[DFT-r2SCAN] La5Ir2AuIn2 (space group P4/mbm): volume = 28.4 Å³ per atom
[DFT-r2SCAN] tetragonal GaCoCa (space group P4/nmm, #129): volume = 20.1 Å³ per atom
[DFT-r2SCAN] monoclinic Sc₂Se₂S (space group C2/m, #12): volume = 23.7 Å³ per atom
[DFT-r2SCAN] Mg2CuAl3 (space group P63/mmc): volume = 16.8 Å³ per atom
[DFT-r2SCAN] trigonal Co₃MnGe₂ (space group P-3m1, #164): volume = 11.7 Å³ per atom
[r²SCAN+rVV10] monoclinic LiRbGe (space group C2/m, #12): volume = 35.3 Å³ per atom
[r²SCAN+rVV10] orthorhombic SbNS₂Cl₆ (space group Immm, #71): volume = 25.2 Å³ per atom [lab value: volume = 26.22 Å³/atom (diffraction)]
[DFT-r2SCAN] orthorhombic CuDy₂CsS₄ (space group Cmcm, #63): volume = 24.2 Å³ per atom
[DFT-r2SCAN] orthorhombic HfBa₂OS₃ (space group Immm, #71): volume = 24.2 Å³ per atom
[DFT-r2SCAN] LaScGa2Al2 (space group P-3m1): volume = 20.6 Å³ per atom
[DFT-r2SCAN] hexagonal La₂RbC₆O₆N₆Cl (space group P6₃/m, #176): volume = 13.3 Å³ per atom
[r²SCAN+rVV10] monoclinic YNaI₄ (space group P2/m, #10): volume = 39.1 Å³ per atom
[DFT-r2SCAN] Mn2SiB2 (space group Cmmm): volume = 9.1 Å³ per atom
[r²SCAN+rVV10] SnGeO3 (space group R-3): volume = 14.6 Å³ per atom
[r²SCAN+rVV10] tetragonal Tc(CO)₃(OH)·H₂O (space group I-4, #82): volume = 11.9 Å³ per atom
[DFT-r2SCAN] orthorhombic CuCoMg₄La₂ (space group Amm2, #38): volume = 23.0 Å³ per atom
[DFT-r2SCAN] tetragonal Rh₄TiHf₅ (space group P4/mmm, #123): volume = 17.7 Å³ per atom
[r²SCAN+rVV10] C7H11NO4 (space group P21): volume = 7.7 Å³ per atom [lab value: volume = 8.09 Å³/atom (100 K, diffraction)]
[DFT-r2SCAN] monoclinic Ni₂Ti₃Si₄ (space group C2/m, #12): volume = 13.5 Å³ per atom
[DFT-r2SCAN] tetragonal Al₄Au₃PdSr₂ (space group P-4m2, #115): volume = 20.9 Å³ per atom
[r²SCAN+U] Mg3Fe3O8 (space group R-3m): volume = 10.4 Å³ per atom
[DFT-r2SCAN] orthorhombic In₅AuSc₆ (space group Cmmm, #65): volume = 21.7 Å³ per atom
[DFT-r2SCAN] Zr4C3P (space group P63/mmc): volume = 14.4 Å³ per atom
[DFT-r2SCAN] tetragonal Zn₄CuPd₃ (space group P4/mmm, #123): volume = 13.6 Å³ per atom
[r²SCAN+rVV10] rhombohedral In₄MnCaSe₈ (space group R3m, #160): volume = 26.8 Å³ per atom
[DFT-r2SCAN] Ni3Ir2Pt2 (space group C2/m): volume = 13.2 Å³ per atom
[DFT-r2SCAN] cubic BiPtEr (space group F-43m, #216): volume = 24.5 Å³ per atom
[DFT-r2SCAN] tetragonal CuPt₅Pd₂ (space group I4/mmm, #139): volume = 14.7 Å³ per atom
[DFT-r2SCAN] tetragonal RuNb₄Ta₃ (space group P4/mmm, #123): volume = 17.4 Å³ per atom
[DFT-r2SCAN] rhombohedral YSbO₃ (space group R3m, #160): volume = 17.7 Å³ per atom
[DFT-r2SCAN] Cu3MgV4O14 (space group P1): volume = 13.3 Å³ per atom
[r²SCAN+rVV10] orthorhombic VLaSb₃ (space group Pbcm, #57): volume = 25.9 Å³ per atom